DFT results

Crystal, Space group, System, Theory, Remark, Result, experimental value
PtAgRhAl, Pmmm, -, LDA, -, density of states within about 0.2 eV of the Fermi energy 0.759 states/eV per atom; average electron speed at the Fermi level 3.550 10⁵ m/s, -
AgCuAs₂S₂, Pmn2₁, (010)-plane biaxial strain: -3%, PBE+D3, -, density of states within about 0.4 eV of the Fermi energy 0.078 states/eV per atom, -
3C-SiC, F-43m, +1.5% biaxial strain in the (110) plane, PBE, -, calculated band gap Eg 1.3 eV, "unstrained SiC (3C, F-43m): band gap 2.3 eV (indirect)"
MoVN2, P-6m2, -, PET-MAD-S 1.6 (machine-learned potential), -, V/N 9 Å³/atom, -
ordered InAs₀.₅Sb₀.₅, P4̄m2, in the unit cell of In₂PSb, PBEsol, -, GH 22.10 GPa; isotropic Young's modulus in the Voigt–Reuss–Hill (VRH) scheme 59.21 GPa; elastic stiffness constant C11 96.99 GPa; elastic stiffness constant C12 36.05 GPa; elastic stiffness constant C13 51.72 GPa; elastic stiffness constant C33 81.65 GPa, -
GaP, R-3m, +2% biaxial strain in the (11-20) plane, GW (G0W0 from PBE), -, calculated band gap Eg 1.0 eV, unstrained GaP (phase not stated): band gap 2.26 eV (near room temperature)
CsBaBr₃, Pnma, in the unit cell of CsPbBr₃, LDA, -, harmonic average of the effective mass of holes over crystal directions 2.101 m₀, -
Bi₂ScAlO₆, P4/mmm, pressure: 2 GPa, PBE, -, V/N 12 Å³/atom, -
ordered Ge₀.₂Si₀.₈, R3m, +3% axial strain in the [112̄0] direction, PBE, doubtful: the gap is so narrow that the bands may be inverted, me* 0.30 m₀, -
HfTaCN, P4/mmm, -, PBEsol, -, "basal-plane ρλ 7.516 10⁻¹⁶ Ω m²; bulk resistivity × MFP, c direction 6.991 10⁻¹⁶ Ω m²", -
Ru₂FePb, Fm3̄m, -, r2SCAN, -, V/N 16 Å³/atom, -
rutile niobium dioxide, P4₂/mnm, -, MS2, -, calculated band gap Eg 0.0 eV, NbO2 (I41/a): band gap 0.88 eV
InGaAl2P4, Cm, -, r2SCAN, doubtful: it includes the strain energy of another functional's geometry, enthalpy of formation -0.6 eV per atom, -
Fe₇Co, Im3̄m, -, r2SCAN, -, net spin moment 2.5 μ_B/atom, -
AuNi₃Sn₄, Pmma, -, r2SCAN+rVV10, -, density of states within about 0.4 eV of the Fermi energy 0.462 states/eV per atom, -
Cd₃SeTe₂, P3m1, "-3.6% strain along [0001], no Poisson relaxation", LDA, -, mean nearest-neighbour distance 2.664 angstrom; minimum first-shell distance around Se 2.579 angstrom; largest Se–ligand distance in the first coordination shell 2.643 angstrom, -
Sr₂ZrTiO₆, I4/m, -, HSE06, -, calculated band gap Eg 4.3 eV, -
TiHf₂NbO₈, P2, -0.75% axial strain in the [010] direction, PBEsol, -, maximum local spin moment 0.419 μ_B; E_strained − E_unstrained 0.317 meV/atom; longitudinal stress in uniaxial tension (+) or compression (−) -0.802 GPa, -
K2Se3, Cmc21, -, GW (G0W0 from PBE), -, calculated direct band gap 1.566 eV, -
vanadium disulfide, -, isolated sheet, PBE, -, maximum local spin moment 0.850 μ_B; density of states within about 0.2 eV of the Fermi energy 0.297 states/eV per atom; degree of spin polarisation around EF -13.99 %, -
PbFCl, F4̄3m, -, LDA, -, V/N 22 Å³/atom, PbFCl (P4/nmm): volume 20.31 Å³/atom (diffraction)
Hf2TiMoSi4, Pmmm, at 9 GPa, PBE, doubtful, density of states within about 0.2 eV of the Fermi energy 0.562 states/eV per atom, -
MnP-type platinum silicide, -, +1.6% axial strain in the [001] direction, PBE, -, unit-cell edge length a 5.638 angstrom; lattice constant b 3.600 angstrom; cell parameter along the c axis 6.089 angstrom; D_calc 11.99 g/cm3; mean nearest-neighbour distance 2.440 angstrom; minimum first-shell distance around Si 2.440 angstrom, "PtSi (Pnma): a = 5.595, b = 3.603, c = 5.932 Å (diffraction, on the paper's own axes); unstrained PtSi (Pnma): density 12.4 g/cm³ (300 K)"
SbTaSe₄, P6̄m2, -, rev-vdW-DF2, -, density of states within about 0.2 eV of the Fermi energy 0.680 states/eV per atom, -